DFT results

Compound, Symmetry, System, Theory, Remark, Result, lab value
KLuS2, R-3m, under 0.5 GPa pressure, r²SCAN, -, lowest optical phonon at the zone centre (negative if imaginary) 111.3 cm⁻¹, -
alpha-TiNBr, -, +1.5% isotropic strain within the (001) plane, PBE+D3(BJ), doubtful, hole mass (harmonic mean over directions) 0.256 m_e, -
SnPtS2Se2, -, "2D form, biaxially strained in plane by +1.6%", PW91, -, ionization potential 5.66 eV, -
CoVSi2, Pmmm, -, PBE, -, formation energy -0.33 eV per atom, -
wurtzite AlAs, P63mc, -, PET-OMAD-S+D3(BJ) (machine-learned potential), -, elastic constant C44 27.24 GPa; Poisson's ratio (Hill average) 0.293; Vickers hardness (empirical estimate) 5.083 GPa; longitudinal speed of sound in a polycrystal 5.503 km/s; transverse speed of sound in a polycrystal 2.975 km/s; elastic Debye temperature 351.5 K, "AlAs (F-43m): microindentation hardness 4.8 GPa, longitudinal speed of sound 5.7 km/s (approximate, derived from GaAs/AlAs superlattice line frequencies with elastic model, along growth axis, Raman folded acoustic phonons); AlAs (sphalerite, F-43m): Debye temperature 417 K; AlAs (zincblende, F-43m): Poisson's ratio 0.26"
Fe3Co3Zn2C2, P4mm, +2% isotropic strain within the (001) plane, r²SCAN, -, net magnetic moment 1.01 μB per atom, -
SnPbBr4, P2/m, "[010], [001] shear strain component = +1.8%", rVV10, -, calculated smallest direct gap 1.926 eV, -
ordered LiCuP0.25As0.75, Amm2, -, PBEsol, -, formation energy -0.40 eV per atom, -
α-B6O, -, -, HSE06@PBE, -, calculated smallest direct gap 2.830 eV, -
IrO2, P42/mnm, -, CHGNet 0.3.0 (machine-learned potential), -, volume 11.0 Å³ per atom, volume 10.68 Å³/atom (diffraction)
TaVSe5, I4mm, -, PET-OMat-S (machine-learned potential), without LO-TO splitting, highest zone-center phonon frequency 277 cm⁻¹, -
GeSi11, P-4m2, +1.2% isotropic strain within the (001) plane, r²SCAN, -, "hole mass (harmonic mean over directions) 0.209 m_e; energy relative to the unstrained cell 3.202 meV/atom; mean in-plane stress, positive in tension 2.104 GPa", -
Ga3B3N5As, Cm, "+2.4% [100] uniaxial strain, lateral dimensions fixed", PBE+D3(BJ), -, calculated smallest direct gap 0.368 eV, -
Fe, Fm-3m, -, LDA, -, elastic constant C44 276.2 GPa; Poisson's ratio (Hill average) 0.258; longitudinal speed of sound in a polycrystal 7.944 km/s; transverse speed of sound in a polycrystal 4.537 km/s; elastic Debye temperature 705.5 K, "Fe (Im-3m): Poisson's ratio 0.291 (isotropic-solid value), longitudinal speed of sound 5957 m/s (293 K), transverse speed of sound 3230 m/s (from measured elastic properties); Fe (cubic): Debye temperature 472.44 K (0 K, from elastic constants)"
CaFCl, P4/nmm, "+1.5% biaxial strain in the (001) plane, other dimensions held", optB88-vdW, doubtful, hole mass (harmonic mean over directions) 1.633 m_e, -
MoCrO6, Amm2, -1.5% isotropic strain within the (001) plane, PBEsol, -, mean electron effective mass 0.89 electron masses, -